r²SCAN predicts that Hf2SnV2Se10 (P-3m1) has a magnetic moment of 0.15 μB/atom.

r2SCAN-L gives hexagonal CuCo₅Ge₃ (P6₃/mcm, #193) a magnetic moment of 0.34 μB/atom.

LDA predicts that Cs2NiF5 (P4/mmm) has a magnetic moment of 0.00 μB/atom.

N12 predicts that orthorhombic Eu₂BiSb₂ (Immm, #71) (at 0.5 GPa) has a magnetic moment of 2.74 μB/atom.

r²SCAN predicts that Fe3Sn2 (R-3m) (+3% biaxial strain in the (0001) plane) has a magnetic moment of 1.42 μB/atom. In experiments on Fe3Sn2 (R-3m), the net moment is 1.26 μB/atom (roughly, at 5 K, by magnetometry, on a single crystal).

r²SCAN gives tetragonal MnPd₅Bi (P4/mmm, #123) (spins up-up-down) a magnetic moment of 0.22 μB/atom.

LDA predicts that tetragonal MoIrCo₃Ni₃ (P-4m2, #115) has a magnetic moment of 0.32 μB/atom.

r²SCAN predicts that orthorhombic Au₄MnNiGe₂S₈ (Amm2, #38) has a magnetic moment of 0.36 μB/atom.

PBEsol predicts that tetragonal ScMn₂Al₅ (I4/mmm, #139) (+1.6% biaxial strain in the (001) plane, other dimensions held) has a magnetic moment of 0.00 μB/atom.

PBEsol gives tetragonal ErZrCo₂ (P4/mmm, #123) a magnetic moment of 0.93 μB/atom.

LDA predicts that cubic Sr₂FeWSe₆ (Fm-3m, #225) has a magnetic moment of 0.36 μB/atom.

HSE06 gives orthorhombic KVHFBr₂ (Pmmm, #47) (on the lattice of KVHFCl2) a magnetic moment of 0.33 μB/atom.